DFT results

GeSi3 (R3m, No. 160), (0001) in-plane biaxial strain of +3%, no out-of-plane cell relaxation by GW (G₀W₀@PBE) -> calculated lowest direct band-gap energy E_dir 1.018 eV
CsGaTe2 (C2/c, No. 15), under biaxial strain of -2% in the (010) plane by HSE06@PBE -> calculated lowest direct band-gap energy E_dir 2.237 eV
MgZnO2 (Pmn2_1, No. 31), under biaxial strain of -0.8% in the (001) plane by r²SCAN -> calculated lowest direct band-gap energy E_dir 2.278 eV [observed: MgZnO2 (alloy, P63mc): band gap 4.5 eV (film)]
LiNbO3 (C2/m), +1.6% uniaxial strain along [010] by HSE06@PBE -> calculated lowest direct band-gap energy E_dir 5.721 eV [observed: unstrained LiNbO3 (R3c): smallest direct gap 4.3 eV (single crystal, 298 K, direct transition)]
AlBN2 (P-6m2, No. 187), external pressure of 1.5 GPa by HSE06 -> calculated lowest direct band-gap energy E_dir 3.495 eV
wurtzite copper(I) chloride (P6_3mc, No. 186), (0001) in-plane biaxial strain of +3%, no out-of-plane cell relaxation by r²SCAN -> calculated lowest direct band-gap energy E_dir 0.939 eV [observed: unstrained CuCl (zincblende, F-43m): band gap 3.43 eV (4.2 K, direct)]
SiGe (Amm2), +2.4% biaxial strain in the (100) plane by PBE0 -> calculated lowest direct band-gap energy E_dir 1.572 eV
Rb2GeS3 (C2/m), +1% biaxial strain in the (100) plane, other dimensions held by GGA-PBEsol -> calculated lowest direct band-gap energy E_dir 2.243 eV
AlB3P4 (Imm2, No. 44) by PBE0@PBE -> calculated lowest direct band-gap energy E_dir 1.766 eV
cubic perovskite barium zirconate, starting from the Pm-3m structure by HSE06@PBE -> calculated lowest direct band-gap energy E_dir 5.305 eV [observed: smallest direct gap 4.86 eV (cubic perovskite, UV-visible transmittance)]
Sn2SO, ultrathin sheet, biaxial strain ε_∥ = -2% by HSE06@PBE -> calculated lowest direct band-gap energy E_dir 1.986 eV
tin monosulfide (SnS) (Pnma, No. 62) by GW (G₀W₀@PBE) -> calculated lowest direct band-gap energy E_dir 1.090 eV [observed: smallest direct gap 1.3 eV (orthorhombic, bulk)]
RbAg3BrICl2 (P4/mmm) by GGA-PBEsol -> calculated lowest direct band-gap energy E_dir 2.029 eV
lutetium tantalate (LuTaO4) (P-4m2, No. 115) by GGA-PBEsol -> calculated lowest direct band-gap energy E_dir 2.593 eV
diamond cubic Si (Fd-3m) by GGA-PBE -> calculated lowest direct band-gap energy E_dir 2.561 eV [observed: smallest direct gap 3.35 eV (diamond, 0 K, at zone centre)]
rhombohedral PZO (R3m, No. 160) by LDA -> calculated lowest direct band-gap energy E_dir 3.000 eV